Calculated properties

Within PBEsol+DMFT, CaFeO2 (P4/mmm) (at 4 GPa) is found to have a long-time d-shell moment in the paramagnet (maximum over sites) of 3.747 μB and a maximum equal-time d-shell moment of 3.798 μB. Cu2Se3Si (No. 9) (-0.8% biaxial strain in the (010) plane) was studied in r²SCAN, where its longest Cu bond length in the first coordination shell equals 2.445 Å and its lattice strain perpendicular to the (010) planes equals 0.598 %. Within GGA-PBEsol, MgCdS2 (P3m1) is found to have a calculated minimum direct band gap of 1.872 eV. Within GGA-PBEsol, Si6V2W (No. 21) (+2% uniaxial strain along [001]) is found to have a cell volume per atom of 12.9 A^3/atom. Within HSE, Li2SiWO6 (R3) is found to have a C33 of 133.3 GPa, a C44 of 19.90 GPa, a Voigt-Reuss-Hill Poisson ratio ν_VRH of 0.302, a polycrystalline P-wave velocity of 5.572 km/s, an aggregate shear-wave velocity V_S of 2.968 km/s and a θ_D from elastic constants of 462.7 K. C2H4N4 (No. 14) (at 1.5 GPa) was studied in r2SCAN+D3(BJ), where its b-axis lattice constant equals 11.81 Å, its lattice parameter c equals 9.157 Å, its calculated density equals 1.480 g/cm3, its mean nearest-neighbor separation equals 1.111 Å, its shortest H–neighbor distance in the first coordination shell equals 1.026 Å and its longest H bond length in the first coordination shell equals 1.040 Å. Experiment gives C2H4N4 (P21/c) a = 3.787, b = 12.409, c = 9.118 Å (single crystal, 200 K, single-crystal X-ray diffraction, on the paper's own axes). Al3Au2HfPtZr2 (No. 38) (-3% biaxial strain in the (001) plane) was studied in r²SCAN, where its length of lattice vector a equals 3.978 Å, its b-axis lattice constant equals 11.32 Å, its lattice parameter c equals 7.005 Å, its calculated density equals 10.86 g/cm3, its mean nearest-neighbor separation equals 2.638 Å and its shortest Zr–neighbor distance in the first coordination shell equals 2.776 Å. Hf3TiP4 (P-6m2) was studied in r²SCAN, where its formation energy from the elements equals -1.40 eV/atom. ZnSe (zinc(II) selenide) (No. 186) (-1.6% uniaxial strain along [11-20]) was studied in GGA-PBEsol, where its average transverse strain equals 0.483 %. Al2O6SnZn (No. 146) was studied in GGA-PBEsol, where its electron effective mass m* equals 0.32 mₑ. Zr2FeSi2 (C2/m) (-1% uniaxial strain along [001]) was studied in r²SCAN, where its length of lattice vector a equals 9.851 Å, its b-axis lattice constant equals 3.915 Å, its lattice parameter c equals 9.370 Å, its calculated density equals 6.146 g/cm3, its mean nearest-neighbor separation equals 2.456 Å and its shortest Si–neighbor distance in the first coordination shell equals 2.245 Å. Within MACE-MPA-0 (machine-learned potential), Au6Mn5 (Immm) (remark: not the ground state) is found to have a formation energy from the elements of -0.01 eV/atom. B4Mn2W (No. 71) was studied in DFT-LDA, where its calculated energy band gap equals 0.00 eV. Cu3La2O6Y (No. 12) (+3% biaxial strain in the (001) plane) was studied in DFT-LDA (remark: doubtful), where its electron effective mass m* equals 0.65 mₑ. Mo2Ni (No. 140) (+1.6% biaxial strain in the (001) plane, other dimensions held) was studied in r²SCAN, where its calculated energy band gap equals 0.00 eV. Zr3FeSe6 (R-3) was studied in r²SCAN, where its formation energy from the elements equals -1.35 eV/atom. B3 beryllium telluride (-0.8% biaxial strain in the (111) plane) was studied in HSE, where its cell volume per atom equals 22.0 A^3/atom. Within SG4, BaIn4O8Sr (No. 162) is found to have a hole effective mass m_h* harmonically averaged over directions of 3.067 mₑ. Within r²SCAN, RuGaF6 (R-3) is found to have a total magnetic moment per atom of 0.12 μB per atom. Within WC, CaCdO6TeZn (No. 146) is found to have a calculated energy band gap of 1.88 eV. Within HSE, Rh4AgCu (Amm2) (on the lattice of Co4AgCu) is found to have a calculated energy band gap of 0.00 eV. Within MACE-MPA-0 (machine-learned potential), Cd2STe (P4/mmm) is found to have a cell volume per atom of 25.1 A^3/atom. Sn4Ti6Zr (No. 166) (-2% biaxial strain in the (0001) plane) was studied in PET-MAD-S 1.6 (machine-learned potential), where its cell volume per atom equals 18.7 A^3/atom. Within r2SCAN+D3(BJ), C6H6O4 (No. 4) is found to have a shortest H–neighbor distance in the first coordination shell of 1.078 Å and a longest H bond length in the first coordination shell of 1.094 Å. Within r²SCAN, In2MoTi3 (No. 65) is found to have a calculated energy band gap of 0.00 eV. Within HSE06+D3, Br2ClHf (No. 38) is found to have a calculated minimum direct band gap of 1.074 eV. Within optB88-vdW, As3BiPd4Sr2 (No. 115) (remark: doubtful: it includes the strain energy of another functional's geometry) is found to have a formation energy from the elements of -0.71 eV/atom. Within r²SCAN, A15 AuV3 (No. 223) is found to have a Voigt-Reuss-Hill Poisson ratio ν_VRH of 0.324, a polycrystalline P-wave velocity of 5.573 km/s, an aggregate shear-wave velocity V_S of 2.846 km/s and a θ_D from elastic constants of 392.3 K. Within r²SCAN, Ba2MnO8P2 (No. 12) (+1.6% biaxial strain in the (001) plane) is found to have a total magnetic moment per atom of 0.38 μB per atom. Within HSE06+D3, C3H9ClSi (No. 11) (+2% biaxial strain in the (100) plane) is found to have an electron effective mass m* of 0.55 mₑ. Within GGA-PBEsol, YVO4 (I41/amd) (-2% biaxial strain in the (100) plane) is found to have an electron effective mass m* of 1.07 mₑ. Within GGA-PBEsol, Ir2LaYZn (No. 59) (at 4.5 GPa) is found to have a cell volume per atom of 19.7 A^3/atom.